HSE06 run on rhombohedral GeSi8C (No. 160) finished: calculated bandgap energy = 0.00 eV
r2SCAN run on CdBe4SSe4 (I-4m2) finished: minimum optical phonon frequency ω_min at the Γ point (imaginary modes negative) = 49.89 cm-1
HSE06 run on rhombohedral Al3NiW2 (No. 166) finished: D(E) averaged from about 0.4 eV below to about 0.4 eV above EF = 0.278 states/eV per atom
B1WC run on monoclinic AuLaBaTe3 (No. 11) finished: calculated minimum direct energy gap = 1.223 eV
HSE06 run on trigonal Sn2In7 (No. 162), -0.8% isotropic strain within the (11-20) plane finished: V/N = 26.6 Å^3/atom
r2SCAN run on orthorhombic W2VTa (No. 44) finished: crystallographic density Dx = 15.84 g/cc, mean distance to the closest neighbouring atom = 2.706 Å, cell length a = 3.159 Å, b-axis length = 4.447 Å, unit cell dimension c = 8.949 Å, avg. NN distance at the V site (14 neighbors) = 2.915 Å
PBEsol run on Pb2Ge7Si3 (P3m1) finished: V/N = 24.6 Å^3/atom
r2SCAN run on rhombohedral TeO3 (No. 167) finished: V/N = 11.5 Å^3/atom [observed: volume 11.27 Å³/atom (diffraction)]
PET-OMAD-S (machine-learned potential) run on cubic TiAg3NaSe4 (No. 215) finished: arithmetic mean of the Voigt and Reuss shear moduli = 9.80 GPa, Hill-averaged Young's modulus = 26.86 GPa, elastic modulus C11 = 53.52 GPa, elastic modulus C12 = 25.09 GPa, elastic modulus C44 = 7.61 GPa, Hill-averaged Poisson ratio = 0.370
LDA run on tetragonal Co2CaSi2 (No. 139), -1.2% isotropic strain within the (001) plane finished: D(E) averaged from about 0.2 eV below to about 0.2 eV above EF = 0.412 states/eV per atom, total energy per atom referenced to zero strain = 3.733 meV atom⁻¹, mean in-plane stress σ∥ (positive = tensile) = -3.459 GPa
r2SCAN+rVV10 run on rhombohedral GaGeSbSe4 (No. 160) finished: crystallographic density Dx = 5.696 g/cc, mean distance to the closest neighbouring atom = 2.646 Å, cell length a = 3.859 Å, unit cell dimension c = 39.34 Å, avg. NN distance at the Ga site (6 neighbors) = 2.652 Å
PET-MAD-S 1.6 (machine-learned potential) run on tetragonal Pb2PdLaSi (No. 107), in the LaPdGe2Si lattice finished: minimum optical phonon frequency ω_min at the Γ point (imaginary modes negative) = 90.45 cm-1